Hf2SSeTe2 (Cm), I substituting for S (site 2 of 2), 1 in 4 by optB88-vdW (remark: doubtful: it includes the strain energy of another functional's geometry) -> energy of substitution 1.2 eV
GaRu3 (0001) (P63/mmc), 6.5 Å thick layer by BLYP -> total magnetic moment per atom 0.1 μ_B/atom
ordered Zr0.5Ti0.5S3 (Pm), two-dimensional structure, 2L by LDA (remark: doubtful) -> ionization potential 5.9 eV
anatase-type ZrO2 (I41/amd) by LDA -> theoretical band gap 3.9 eV [measured: ZrO2 (monoclinic, P21/c): band gap 5.83 eV (direct)]
LaB5C (110) (P4mm), 14.7 Å thick layer by optB88-vdW (remark: doubtful: it includes the strain energy of another functional's geometry) -> E_surf 2.1 J m⁻²
FeCo3 (Pm-3m), neutral V(Co) defect, 32-atom cell, Co-rich growth conditions by MACE-MPA-0 (machine-learned potential) -> E_form 1.6 eV
Ti2Hf2C3N (R-3m), neutral C(i) defect, 32-atom host supercell by GGA-PBEsol -> max. displacement of host atoms 0.390 Å
ordered Sb2S0.5SeTe1.5, two-dimensional structure by GGA-PBE (remark: doubtful) -> electron affinity 4.6 eV
PdSe2 (Pa-3), neutral Se(Pd) defect, 24-atom cell, Se-rich growth conditions by GGA-PBE -> E_form 1.2 eV
WSiC2 (R3m), (11-20) surface, 6.2 Å film by PET-OMAD-S (machine-learned potential) -> E_surf 2.2 J m⁻²
bronze-phase TiO2 (001), 12.7 Å thick layer by GGA-PBE -> ionization potential 6.9 eV [measured: TiO2 (P42/mnm): ionisation energy 7.36 eV (single crystal, (001) face, photoelectron spectroscopy)]
Zr3C2 (R-3c) by GGA-PBEsol -> DOS near EF (about ±0.4 eV) 0.603 states/eV per atom
rutile GeO2 (100), 6.7 Å thick layer by LDA -> ionization potential 8.6 eV
ordered Ga0.5Al0.5P (P-4m2), neutral V(Al) defect, 32-atom host supercell by GGA-PBEsol -> average nearest-neighbor outward relaxation at the defect site -0.132 Å, max. displacement of host atoms 0.133 Å
ordered Hf0.5Ti0.5O2 (100) (I-4m2), 3.9 Å thick layer by HSE06 -> theoretical band gap 5.3 eV [measured: Hf0.5Ti0.5O2 (orthorhombic, Pbcn): optical gap 3.42 eV (film, as deposited, indirect allowed transition, XPS Hf:Ti 0.48:0.52, optical absorption)]
ordered TiSe0.5S0.5 (100) (Imm2), 6.6 Å thick layer by rev-vdW-DF2 (remark: doubtful: it includes the strain energy of another functional's geometry) -> E_surf 1.6 J m⁻²
CoNiO2 (11-20) (R-3m), 5.6 Å thick layer by GGA-PBEsol -> E_surf 1.5 J m⁻²
Pb6Te2SeS3 (C2/m) by PET-OMAD-S (machine-learned potential) -> formation enthalpy -0.5 eV/atom
Al2GaAs3 (P3m1), neutral V(As) defect (next to 1 Al and 3 Ga), 24-atom simulation cell, with respect to the elemental phases by GGA-PBE (remark: doubtful: it includes the strain energy of another functional's geometry) -> E_form 2.9 eV
ordered Ge0.5Si0.5O2 (100) (Cmmm), 15.3 Å thick layer by GGA-PBE -> mean distance to the closest neighbouring atom 1.795 Å, film thickness t from the outermost nuclear positions 14.86 Å, minimum nearest-neighbour distance 1.701 Å
Li2GeO3 (Cmc21), Al(Ge) defect, 1 out of 6 by r²SCAN (remark: doubtful) -> energy of substitution -0.9 eV
WMoS3Te (P3m1), neutral Te-on-Mo antisite, 24-atom cell, from the pure elements by PET-OMat-S+D3(BJ) (machine-learned potential) -> E_form 4.4 eV
trirutile TiLi2F6, Fe(Ti) defect, 1 out of 4 by r2SCAN+rVV10 -> total spin magnetic moment of the cell 4 μB, max. atomic spin moment ms 3.159 μB
ordered Al2Zr0.5Ti0.5O5 (Amm2) by AM05+U (remark: doubtful: it includes the strain energy of another functional's geometry) -> energy of mixing ΔE_mix (reference states: Al2TiO5 and Al2ZrO5, both in space group Cmcm) 2.650 meV atom⁻¹
LaYO3 (P3m1), (11-20) surface, 3.8 Å film by PBE0@PBE -> theoretical minimum direct energy gap 5.310 eV
InNbScC (P-6m2), neutral V(C) defect, 32-atom simulation cell, with respect to the elemental phases by GGA-PBEsol -> E_form 2.9 eV
Ti3ZrS5O3 (Amm2) by r2SCAN+rVV10 (remark: doubtful: it includes the strain energy of another functional's geometry) -> formation enthalpy -2.1 eV/atom
GaNbS2Se2 (Pm) by r²SCAN -> theoretical band gap 0.0 eV
K3SO2 (P3) by rSCAN -> harmonic mean of the directional hole effective masses 3.174 m_e
Al2Ga2P3As (Amm2) by GGA-PBEsol -> average distance d_avg from Al to the 4 nearest atoms 2.388 Å
ordered GeTe0.75Se0.25, two-dimensional structure by HSE06@PBE -> electron affinity 3.2 eV
TiHfCSi (100) (Pmn21), 4.6 Å thick layer by GGA-PBEsol -> DOS near EF (about ±0.2 eV) 0.627 states/eV per atom